Formula; Symmetry; System; measured; Theory; Result
BiGa3N4; Pmm2; -; -; PBEsol+D3(BJ); energy of formation -0.12 eV/atom
VPtS₄; P2/m; -; -; rev-vdW-DF2; theoretical band gap 0.00 eV
CuNbSe₃; C2/m; -; -; MACE-MPA-0 (machine-learned potential); lowest optical phonon at the zone centre (negative if imaginary) -54.45 cm⁻¹
MgCo₄Zn₃; P4/mmm; -; -; rVV10; "density of states within about 0.2 eV of the Fermi level 1.403 states/eV per atom; spin polarisation near the Fermi level -77.50 %; largest spin moment on one atom 1.280 μB"
Ti₂PtS₆; C2/m; P = 6 GPa; -; HSE06+D3(BJ); mean electron mass 0.43 m_e
CaPtAl2; Cmcm; -; -; PET-OMat-S (machine-learned potential); bulk modulus 64 GPa
Ta₂TiSi₃C₆; P3m1; (11-20) biaxial strain, ε = +3%; -; DFT (r2SCAN); "lattice constant a 3.270 Å; lattice constant c 16.72 Å; density 6.216 g/cm³; mean distance to the nearest neighbour 1.977 Å; shortest distance from Ti to its first shell of neighbours 2.010 Å; longest distance from Ti to its first shell of neighbours 2.191 Å"
cubic Sr₂NiWO₆; Fm-3m; -; Sr2NiWO6 (I4/m): ordered moment 1.9 μB (for Ni, give or take 0.2, at 1.5 K, by neutron diffraction, on a powder); HSEsol; largest spin moment on one atom 1.724 μB